## orthorhombic neodymium borate
r2SCAN meta-GGA results
volume: 11.7 Å³ per atom
measured: volume = 11.73 Å³/atom (diffraction)

## NaInSe₂ [R-3m]
HSE06 hybrid DFT results
calculated least direct gap: 2.12 eV
calculated band gap with spin-orbit coupling: 1.78 eV

## Ag₅Hg₂In₅(SO₄)₁₂ [P2/m], (110) slab
r2SCAN meta-GGA results
surface energy: 1.33 J/m²

## Y₃Cu₂Ga [P-3m1]
r2SCAN meta-GGA results
magnetic moment: 0.00 μB per atom

## NdSiTe [P4/nmm]
r2SCAN+rVV10 results
remark: 4f moments left out
magnetic moment: 0.00 μB per atom

## Ag₃SbS₄ [C2]
r2SCAN meta-GGA results
electronic permittivity by r2SCAN: 8.29

## Be₃VN₃ [P-6m2], neutral missing nitrogen atom (Va_N)
r2SCAN meta-GGA results
change of the net moment by a vacancy: 1 μB

## ZnPdSe₂ [P4₂/mmc]
r2SCAN meta-GGA results
magnetic moment: 0.00 μB per atom